First-principles data

- Li3Na3Cl4I2 [P2/m, no. 10]: DFT-PBEsol minimum optical phonon frequency ω_min at the Γ point (imaginary modes negative) 44.05 1/cm
- ZrHfGeSiO8 [I-4, no. 82]: SevenNet-l3i5 (machine-learned potential) Debye temperature from elastic wave velocities 546.8 K
- PtNi2Si6 [P-3m1]: DFT-PBE E_form -0.4 eV/atom
- Pt3SSe2Te3 [P3m1]: DFT (LDA) DOS within ~0.2 eV of E_F 0.345 states/eV per atom
- TlNaF2 [R-3m]: HSE06@PBE calculated smallest direct gap 3.720 eV
- Fe2BaSe3 [Pnma, no. 62]: DFT-PBEsol (remark: not the ground state) net magnetic moment μ 0.9 μB per atom
- Al2Zn [P-3m1, no. 164], (10-10) surface, 9.7 Å thin film: DFT-PBE DOS within ~0.2 eV of E_F 0.358 states/eV per atom
- Sn3GeSi4C8 [R3m, no. 160]: DFT-PBEsol crystal density 5.259 g/cm^3, average distance from each atom to its closest neighbor 1.938 angstrom, unit-cell parameter a 6.568 angstrom, lattice parameter c 16.16 angstrom, average nearest-neighbor distance around Sn (CN = 4) 2.109 angstrom, average nearest-neighbor distance around Ge (CN = 4) 1.999 angstrom
- InS [C2/m, no. 12], sheet, 1-layer-thick film: PBE+D3(BJ) calculated VBM–CBM gap 2.1 eV; vs lab value: bulk InS (Pnnm): band gap = 1.9 eV (single crystal, 300 K, optical measurements)
- GaIn2Sc6N9 [P-31m, no. 162]: PET-OMat-S+D3(BJ) (machine-learned potential) volume 11 Å³ per atom
- NbYO4 [P21, no. 4]: r2SCAN+rVV10 electron effective mass 1.54 m₀
- BaNi2As2 [C2/m], (001) surface, 3.9 Å film: DFT-PBE DOS within ~0.2 eV of E_F 0.519 states/eV per atom